First-principles data

compound & symmetry & case & method & remark & result & experimental value \\
\hline
rhombohedral GeTe & - & +1.6% biaxial strain in the (11-20) plane, other dimensions held & PBEsol & - & mean distance to the nearest neighbour 2.834 Å; shortest distance from Ge to its first shell of neighbours 2.834 Å; longest distance from Ge to its first shell of neighbours 3.213 Å & - \\
Pt$_3$PdGe$_4$ & Pm, No. 6 & - & PET-OMat-S (machine-learned potential) & - & volume 17 Å³ per atom & - \\
zinc-blende SnC & - & at 4 GPa & GW (G0W0 from PBE) & - & theoretical band gap 1.2 eV & - \\
Y$_2$GaBN$_4$ & Pm, No. 6 & - & PBE & - & volume 12 Å³ per atom & - \\
Ti$_3$ZrSi$_8$ & Amm2, No. 38 & -0.8% uniaxial strain along [010] & r2SCAN & - & volume 15 Å³ per atom & - \\
MoTiSe$_3$Te & - & two-dimensional structure, on the lattice of WMoSe3Te & PBEsol & doubtful & work function 5.4 eV & - \\
GaTlPAs & Pmm2, No. 25 & +0.75% biaxial strain in the (001) plane & PBE & - & energy relative to the unstrained cell 0.741 meV/atom; mean in-plane stress, positive in tension 0.612 GPa & - \\
ZrGeO$_4$ & P$\bar{4}$m2, No. 115 & - & PBEsol & doubtful & hole mass (harmonic mean over directions) 1.544 m_e & - \\
Sn3Sb & Pm & on the lattice of Bi3Sb & PBEsol & - & density of states within about 0.2 eV of the Fermi level 0.678 states/eV per atom & - \\
SnFe$_2$Mg$_2$Sb & Pnma, No. 62 & - & PBE & - & volume 19 Å³ per atom & - \\
AlCu$_2$Ag & F$\bar{4}$3m, No. 216 & - & rev-vdW-DF2 & - & energy of formation -0.1 eV per atom & - \\
SnSi$_4$C$_5$ & R3m, No. 160 & - & PBE & - & lattice constant a 3.194 Å; lattice constant c 39.41 Å; density 4.165 g/cm³; mean distance to the nearest neighbour 1.910 Å; shortest distance from C to its first shell of neighbours 1.850 Å; longest distance from C to its first shell of neighbours 2.065 Å & - \\
Sc$_2$GeSiO$_7$ & Cm, No. 8 & on the lattice of In2GeSiO7 & r2SCAN & - & mean electron mass 2.20 electron masses & - \\
SnS$_2$ & I$\bar{4}$2d, No. 122 & - & PBE+D3(BJ) & - & volume 26 Å³ per atom & - \\
SiO$_2$ & Ima2, No. 46 & +1.6% biaxial strain in the (001) plane, other dimensions held & WC & - & mean electron mass 0.61 electron masses & SiO2 (amorphous): electron mass = 0.5 m_e (film, tunnelling effective mass, thermally grown thin oxide, Fowler-Nordheim tunnelling) \\
Ge2N2O & Imm2 & +3% uniaxial strain along [010] & GLLB-SC & - & mean electron mass 0.34 electron masses & - \\
SnGeSe2 & Pmn21 & +0.8% biaxial strain in the (010) plane & rev-vdW-DF2 & - & volume 26 Å³ per atom & - \\
zinc-blende ZnSe & F-43m & - & revPBE & - & theoretical band gap 1.2 eV & band gap = 2.7 eV (p-type) \\
SrRuO3 & I4/mcm & +1% biaxial strain in the (001) plane & MACE-MPA-0 (machine-learned potential) & - & volume 13 Å³ per atom & unstrained SrRuO3 (Pnma): volume = 12.08 Å³/atom (diffraction) \\
AlAgCo$_2$ & Fm$\bar{3}$m, No. 225 & - & PBEsol & - & energy of formation 0.1 eV per atom & - \\
NiLu$_2$Si$_3$ & P$\bar{6}$m2, No. 187 & - & PET-OMat-S (machine-learned potential) & - & bulk modulus 99 GPa & - \\
Cu$_4$ZrLu$_2$Ca & R$\bar{3}$m, No. 166 & -0.75% uniaxial strain along [0001] & PBE & - & lattice constant a 4.786 Å; lattice constant c 23.71 Å; density 7.790 g/cm³; mean distance to the nearest neighbour 2.818 Å; shortest distance from Zr to its first shell of neighbours 2.769 Å; longest distance from Zr to its first shell of neighbours 2.885 Å & - \\
Pt$_5$Co$_2$Mn$_3$ & P2/m, No. 10 & - & PBE & - & energy of formation -0.2 eV per atom & - \\
rhombohedral BiFeO3 & R3c & +1.2% biaxial strain in the (0001) plane & PET-OMat-S (machine-learned potential) & - & energy relative to the unstrained cell 3.338 meV/atom; mean in-plane stress, positive in tension 3.403 GPa & - \\